Simulation summary

PBEsol predicts that orthorhombic MoHf3N2 [Amm2] (+3.6% strain along [001], no Poisson relaxation) has a N(E) within ~0.2 eV of EF of 0.552 states/eV per atom, an E_strain of 23.27 meV atom⁻¹ and a uniaxial normal stress (compression negative) of 13.62 GPa.
MACE-MPA-0+D3(BJ) (machine-learned potential) predicts that monoclinic SnSi7C8 [Cm] has a formation energy of -0.2 eV/atom.
PBE+D3(BJ) predicts that monoclinic ZnSn5O6 [Pm] has a formation energy of -1.3 eV/atom.
PBE0@PBE gives orthorhombic SnTeO4 [Cmmm] (at 15 GPa) a theoretical minimum direct band gap of 3.644 eV.
PBEsol gives trigonal Al2GaPAs2 [P3m1] (remark: without LO-TO splitting) a top zone-centre optical mode of 420 cm^-1.
PBEsol predicts that cubic AgCl (silver chloride) [Pm-3m] has an orientationally averaged electronic relative permittivity εr,∞ of 6.263, a n∞ (orientational average) of 2.503 and a refractive index difference ne − no of 0.000. As measured, AgCl (chlorargyrite, Fm-3m) has a refractive index of 2.071 (at 589 nm). As measured, AgCl (phase not stated) has an electronic permittivity of 3.97 (at 5 K or lower).
PBE gives In3AlO6 [R3] (+1.6% biaxial strain in the (0001) plane) an E_strain of 6.246 meV atom⁻¹ and a direction-averaged in-plane stress σip (positive for tension) of 5.394 GPa.
PBEsol gives monoclinic In2NAs [Cm] a volume per atom of 21 A^3/atom.
MACE-MPA-0 (machine-learned potential) predicts that tetragonal Ta3Zr2C2N3 [I4mm] (remark: without LO-TO splitting) has a top zone-centre optical mode of 545 cm^-1.
LDA+U gives rhombohedral BiFeO3 (bismuth ferrite) [R3c] (+1% biaxial strain parallel to (0001)) (remark: not the ground state) a max. atomic spin moment ms of 4.145 μB. In the lab, unstrained BiFeO3 (rhombohedrally distorted perovskite, R3c) shows an ordered moment of 4.11 μB (single crystal, for Fe).
LDA predicts that rhombohedral HfZrPb2O6 [R3m] (+1.6% [0001] uniaxial strain) has a volume per atom of 14 A^3/atom.
PBE+D3(BJ) gives triclinic NaH4N3C3O4 [P-1] (-1% [001] uniaxial strain) (remark: doubtful) a hole effective mass (harmonic mean over directions) of 6.157 m_0.
PBEsol gives orthorhombic Ti2ZrHfSe8 [Pmm2] (-1% biaxial strain parallel to (001)) (remark: doubtful: the average over energy may be far from the value at the Fermi level itself, and can even change the other way) a N(E) within ~0.4 eV of EF of 0.350 states/eV per atom.
WC gives hexagonal RuCo [P6_3/mmc] a magnetic moment per atom of 0.6 Bohr magnetons per atom.
PET-OMat-S (machine-learned potential) predicts that trigonal GaSc2BBi4 [P3m1] has a formation energy of 0.3 eV/atom.
PET-OMAD-S (machine-learned potential) gives orthorhombic NbHf2Y [Pmm2] a lowest zone-center optical phonon frequency (negative if imaginary) of 21.64 cm^-1.